Zr₅Mo in C2/m, No. 12, +1.2% equibiaxial strain in (001); r2SCAN meta-GGA; density of states within about 0.2 eV of the Fermi level 1.245 states/eV per atom; energy relative to the unstrained cell 3.365 meV/atom; mean in-plane stress, positive in tension 1.964 GPa
MgCdZnS₃ in R3m, No. 160, +2% uniaxial deformation along [11-20]; DFT (PBEsol); lowest optical phonon at the zone centre (negative if imaginary) 43.43 cm⁻¹; mean electronic relative permittivity 5.427; long-wavelength refractive index (mean over directions) 2.329
Y₄PdZn₂Al in R-3m, No. 166; PET-OMat-S (machine-learned potential); lowest optical phonon at the zone centre (negative if imaginary) 58.87 cm⁻¹
ZrSe₂S₆ in C2/m, No. 12; rVV10; lowest optical phonon at the zone centre (negative if imaginary) -86.02 cm⁻¹
CrCu₂Pd in P4/mmm, No. 123, with the lattice vectors of CrPt₂Pd; DFT (PBEsol) (remark: without LO-TO splitting); highest zone-center phonon frequency 203 cm-1
Hf2ZrTa3Cu2 in I4mm; DFT (PBEsol) (remark: doubtful: it relaxed to a cell whose proportions differ from the given one's by over 8%); density of states within about 0.4 eV of the Fermi level 0.984 states/eV per atom; shear modulus (Hill average) 39.85 GPa; Young's modulus (Hill average) 109.9 GPa; highest zone-centre vibration of the computed cell 211.5 cm⁻¹; energy of mixing from HfZr2Cu and HfTa2Cu in the P4/mmm structure 35.62 meV/atom; Poisson's ratio (Hill average) 0.379
Hf₃NbN₄ in Pmmm, No. 47; DFT (PBEsol); elastic Debye temperature 536.2 K
GeSi₃ in P2/m, No. 10; optB88-vdW (remark: without LO-TO splitting); highest zone-center phonon frequency 488 cm-1; vs experiment: Si0.75Ge0.25 (diamond-type random alloy, Fd-3m): highest zone-centre phonon 502 cm⁻¹ (film, 300 K, Raman scattering)
SrLi₂PtPb in I4mm, No. 107; r2SCAN meta-GGA; formation energy -0.52 eV/atom
Ti₄ZnInO₂ in P-6m2, No. 187, +2.4% equibiaxial strain in (10-10); r2SCAN meta-GGA; volume 14.0 Å³/atom
AgSbS3 in Cmcm; r2SCAN+D4+SOC (remark: doubtful: it includes the strain energy of another functional's geometry); formation energy -0.12 eV/atom
ZrGeO₄ (zirconium germanate) in I-4m2, No. 119; r2SCAN meta-GGA; calculated band gap 3.62 eV